PBEsol predicts that Ga₂Te₃ (gallium(III) telluride) [I4₁md] (+0.75% (001) biaxial strain) has an energy difference ΔE with respect to the unstrained lattice of 0.687 meV per atom and a mean in-plane stress σ_∥ (positive = tensile) of 0.419 GPa.
HSE06 predicts that PtSnSeS₂ [C2/m] (-0.75% (010) biaxial strain) has a theoretical E_g (direct) of 2.006 eV.
HSE06 gives L21 VNi₂Al a volume of 11.8 Å^3/atom.
PBEsol predicts that Fr₂NbOF₅ [I4mm] has a theoretical band gap of 4.52 eV.
PBE0 predicts that BaSrCdP₂ [Cmc2₁] has a theoretical band gap of 2.22 eV.
PBEsol+DMFT gives LiVTe2 [P63/mmc] (-1% biaxial strain in the (0001) plane) a theoretical band gap of 0.28 eV.
MACE-MPA-0 (machine-learned potential) gives TaV₃Si₂C₂ [P3m1] (remark: without LO-TO splitting) a highest optical phonon frequency at Γ of 517 cm⁻¹.
PBEsol predicts that Y₂CoPdC [P4/mmm] has a ρ(300 K) of 13.3 uOhm cm.
MACE-MPA-0 (machine-learned potential) gives La2PdIrIn4 [Amm2] a shear sound speed (polycrystalline) of 1.666 km s⁻¹ and a Debye temperature Θ_D from the average sound velocity of 193.1 K.
evGW0@PBEsol gives wurtzite indium phosphide ((101̄0)-plane biaxial strain: -4.5%, cell clamped out of plane) a theoretical E_g (direct) of 1.643 eV. Measurements on InP (P63mc) find a band gap of 1.42 eV (nanostructure, 300 K, photoluminescence).
r2SCAN+D3(BJ) gives Cd₅HgS₆ [P1] a volume of 21.1 Å^3/atom.
r2SCAN gives Sr₄GeTeI₂ [P2/m] (uniaxial strain ∥ [100]: +3%) a lowest zone-centre optic mode frequency (negative when imaginary) of 22.75 cm⁻¹.